DFT results

PET-OMat-S+D3(BJ) (machine-learned potential) predicts that Hg<sub>5</sub>CdS<sub>6</sub> (space group P31m, No. 157) has a transverse speed of sound in a polycrystal of 1.478 km/s and an elastic Debye temperature of 167.9 K. GGA-PBEsol gives the (110) face of CrSi<sub>2</sub> (space group I4/mmm, No. 139) (8.6 Å film) (remark: doubtful) a surface energy of 2.29 J/m². GGA-PBE predicts that the (0001) face of Mg<sub>2</sub>CaSb<sub>2</sub> (space group P-3m1, No. 164) (14.9 Å film) (remark: doubtful: it includes the strain energy of another functional's geometry) has a surface energy of 0.60 J/m². PET-MAD-S 1.6 (machine-learned potential) predicts that Rb2PdAgF6 (space group I4/mmm) has a volume of 16.2 Å³ per atom. r²SCAN+D3(BJ) predicts that 1T-TaS<sub>2</sub> has an energy of formation of -1.24 eV per atom. In the lab, TaS2 (P63/mmc) shows a formation enthalpy of -354 kJ/mol (powder, Kubaschewski's thermochemical tables). GGA-PBE predicts that a (10-10)-oriented film of PdTe<sub>2</sub> (about 11 Å thick, with Cl for the outermost Te) has a density of states within about 0.2 eV of the Fermi level of 0.329 states/eV per atom. GGA-PBEsol predicts that the (010) surface of orthorhombic CoTe2 (space group Pnnm) (12.6 Å film) (remark: doubtful) has a largest spin moment on one atom of 0.000 μB. GGA-PBEsol predicts that Al<sub>2</sub>Ga<sub>3</sub>In<sub>2</sub>As<sub>7</sub> (space group P1, No. 1) has a lattice constant a of 4.102 Å, a lattice constant b of 7.089 Å and a lattice constant c of 12.30 Å. GGA-PBEsol predicts that the (11-20) surface of InGaPAs (space group P3m1) (8.1 Å film) has a mean distance to the nearest neighbour of 2.421 Å, a distance between the film's outermost nuclei of 7.007 Å and a shortest distance between two atoms of 2.326 Å. GGA-PBE gives the neutral As<sub>i</sub> defect in ordered AlP<sub>0.25</sub>As<sub>0.5</sub>Sb<sub>0.25</sub> (space group Pm, No. 6) (32-atom cell) a net spin moment of the cell of 1 μB and a largest spin moment on one atom of 0.243 μB. GGA-PBEsol gives the Bi<sub>Ge</sub> defect in ordered Sn<sub>0.5</sub>Ge<sub>0.5</sub>S<sub>2</sub> (space group I-4, No. 82) (1 in 5) a net spin moment of the cell of 1 μB and a largest spin moment on one atom of 0.125 μB. GGA-PBEsol predicts that the Ba<sub>K</sub> defect in perovskite NiKF<sub>3</sub> (space group Pm-3m, No. 221) (25% Ba) (remark: doubtful: the cells may be in different spin or electronic states, so their differences needn't come from the stated change) has a net spin moment of the cell of 7 μB. GGA-PBE gives the Pb<sub>Ag</sub> defect in AgLiF<sub>2</sub> (space group P3m1, No. 156) (1 in 9) a lattice constant a of 3.196 Å, a lattice constant c of 6.307 Å, a mean distance from the doped site to its 4 nearest neighbours of 2.389 Å and a change in volume per atom of 3.930 %. GGA-PBE gives the neutral C<sub>Si</sub> defect in ZrSiC<sub>2</sub> (space group Pmc2<sub>1</sub>, No. 26) (32-atom cell, from the pure elements) a defect formation energy of 2.74 eV. r²SCAN+D3(BJ) predicts that a two-dimensional (2D) nanosheet of ordered GaTe<sub>0.25</sub>Se<sub>0.75</sub> (space group Cm, No. 8) (1 layer) has a cleavage energy of 0.25 J/m². HSE06@PBE predicts that the (010) face of SnSi<sub>5</sub> (space group Imm2, No. 44) (11.9 Å film, hydrogen-capped) has a calculated smallest direct gap of 1.234 eV.